Simulation summary

formula; symmetry; case; experiment; method; remark; result
PtSn2HfSe8; Cm, no. 8; two-dimensional structure, 1 layer; -; rev-vdW-DF2; -; calculated smallest direct gap 0.970 eV
ZnGeWO6; P-31c, no. 163; -; -; DFT (r2SCAN); -; formation energy from the elements -1.9 eV per atom
SnTi3; Pm-3m, no. 221; point defect Hf_Sn, 1 in 8; -; optB88-vdW; doubtful: it includes the strain energy of another functional's geometry; substitutional energy 1.1 eV
AlZnAsS(11-20) slab; R3m, no. 160; 9.8 Å film; -; DFT (LDA); -; CBM depth below vacuum 4.2 eV
Pd9Hf2La; P4/mmm, no. 123; substitutional vanadium on the Hf site, 1 in 4; -; HSEsol; -; "DOS within ~0.4 eV of E_F 0.145 states/eV per atom; spin polarization near the Fermi level 6.67 %; M_tot per cell 2.195 μB; maximum spin magnetic moment on a single atom 2.062 μB"
alpha-PbCl2-type manganese difluoride(010) slab; -; 10.5 Å film; -; hybrid DFT (HSE06); not the ground state; maximum spin magnetic moment on a single atom 4.452 μB
InGaTe2; -; Zn substituting for In in a sheet, 1 in 9; -; hybrid DFT (HSE06); doubtful; CBM depth below vacuum 5.3 eV
Ce2N2Se(11-20) slab; P-3m1, no. 164; 7.8 Å film; -; hybrid DFT (HSE06); -; calculated smallest direct gap 2.214 eV
AgGeSeS2; C2/m; sheet, 1 layer; -; DFT (LDA); -; cleavage energy E_cl 0.3 J/m2
strontium tin oxide Sr2SnO4; Cmce, no. 64; rhenium atom occupying a tin lattice site, 1 of 4 replaced; -; optPBE-vdW; -; "M_tot per cell 3.002 μB; maximum spin magnetic moment on a single atom 2.255 μB"
Heusler ZrNi2Ga; Fm-3m; -; volume = 14.21 Å³/atom (diffraction); DFT (PBEsol); -; mean atomic volume 14 A^3/atom
GaMo2C MAX phase; P63/mmc, no. 194; point defect Sb_Mo, 1 in 16; -; DFT (r2SCAN); -; "cell parameter a 3.083 Å; unit-cell parameter c 13.24 Å; mean dopant–neighbour distance over the 3 closest atoms 2.586 Å; relative change in volume per atom 2.970 %"
Mo2NbTiN4(11-20) slab; P-6m2, no. 187; 4.3 Å film; -; DFT (PBEsol); -; DOS within ~0.2 eV of E_F 0.734 states/eV per atom
Ta3Si5C8; Pm, no. 6; point defect B_Si (site 3 of 5), 1 in 10; -; DFT (PBEsol); -; substitutional energy 1.3 eV
GaIn6ScN8; C2/m, no. 12; -; -; r2SCAN+D3(BJ)-ATM; -; "calculated widest DOS gap near the Fermi level E_F 0.722 eV; calculated E_LUMO − E_HOMO 0.722 eV"
MoWSTe3; P21/m, no. 11; two-dimensional structure, 2 layers; -; r2SCAN+rVV10; -; ionisation energy 4.5 eV